Crystal, Symmetry, Case, Functional, Remark, Result, observed
gold gallium oxide AuGaO2, R3m, -, DFT (LDA), -, mean Fermi velocity 1.293 10⁵ m/s, -
BePbSTe, R3m, -, rev-vdW-DF2, -, volume 23.2 Å³ per atom, -
Sc2InGaSe6, R3, +3% biaxial strain in the (0001) plane, GW (G0W0@PBE), -, calculated band gap 1.27 eV, -
PdNi6In5 intermetallic, Imm2, (001) in-plane biaxial strain of -1%, SevenNet-l3i5 (machine-learned potential), -, "energy relative to the unstrained cell 1.586 meV/atom; mean in-plane stress, positive in tension -1.481 GPa", -
lanthanum yttrium lutetium oxide LaY2LuO6, P3m1, [0001] axis strained uniaxially by +1.5%, DFT (PBE), -, lattice constant a 3.704 Å; lattice constant c 12.03 Å; density 6.826 g/cm³; mean distance to the nearest neighbour 2.303 Å; shortest distance from La to its first shell of neighbours 2.286 Å; longest distance from La to its first shell of neighbours 2.667 Å, -
In2Al2O3S3, R3, P = 10 GPa, RPBE, -, calculated band gap 0.00 eV, -
spinel CdGa2O4, Fd-3m, -, SevenNet-0 (machine-learned potential), -, volume 11.9 Å³ per atom, -
lithium silver gold hydride Li3AgAuH5, Imm2, -, PBE+D3(BJ), -, lowest optical phonon at the zone centre (negative if imaginary) 31.67 cm⁻¹, -
CaTi4O8, R-3m, -, DFT (r2SCAN), doubtful: it includes the strain energy of another functional's geometry, energy of formation -3.26 eV per atom, -
Cu2NiO3, P42/mmc, -, PET-MAD-S 1.6 (machine-learned potential), -, bulk modulus 169 GPa, -
Ti3SiO8, P2/m, -, DFT (PBEsol), -, shortest distance from Ti to its first shell of neighbours 1.902 Å; longest distance from Ti to its first shell of neighbours 2.013 Å, -
sodium antimony disulfide (NaSbS2), R-3m, -, DFT (PBEsol), -, energy of formation -0.69 eV per atom, -
zirconium tin selenide ZrSnSe4, -, two-dimensional crystal, DFT (PBEsol), -, density of states within about 0.2 eV of the Fermi level 0.195 states/eV per atom, -
SnGeBi2S5, R3m, -, DFT (LDA), -, energy of formation -0.44 eV per atom, -
BiSbTe3, Pmc21, (001) in-plane biaxial strain of -0.8%, PBE+D3(BJ), -, "energy relative to the unstrained cell 0.905 meV/atom; mean in-plane stress, positive in tension -0.541 GPa", -
Zr3Si2O10, C2/m, -, MACE-MPA-0 (machine-learned potential), -, lowest optical phonon at the zone centre (negative if imaginary) 51.31 cm⁻¹, -
nickel monoaluminide (NiAl), R-3m, "(0001) in-plane biaxial strain of +1.6%, no out-of-plane cell relaxation", DFT (LDA), -, lowest optical phonon at the zone centre (negative if imaginary) 199.8 cm⁻¹, -
HgCr2S4, Fd-3m, -3% uniaxial strain along [110], hybrid DFT (HSE06), -, net moment 0.86 μB per atom, "unstrained HgCr2S4 (Fd-3m): saturation moment per atom 0.8571 μB (2 K, SQUID magnetometry)"
hafnium niobium nitride Hf2Nb3N5, R-3m, P = 20 GPa, PET-MAD-S 1.6 (machine-learned potential), -, volume 10.4 Å³ per atom, -
Ba3ZrHf2O9, P4/mmm, -, MACE-MPA-0 (machine-learned potential), -, elastic constant C44 85.35 GPa; Poisson's ratio (Hill average) 0.252; longitudinal speed of sound in a polycrystal 6.156 km/s; transverse speed of sound in a polycrystal 3.546 km/s; elastic Debye temperature 474.7 K, -
strontium hafnium tin oxide Sr2HfSnO6, I4/m, -, DFT (r2SCAN), doubtful, hole mass (harmonic mean over directions) 2.279 m_e, -
Pb3Zn3S5Se, P3m1, -, DFT (PBEsol), -, hole mass (harmonic mean over directions) 0.588 m_e, -
AsFeO3, R3m, -, DFT (PBE), -, volume 13.3 Å³ per atom, -
ordered Hf0.5Zr0.5N, P4/mmm, [110] axis strained uniaxially by -1%, BLYP, -, volume 12.3 Å³ per atom, -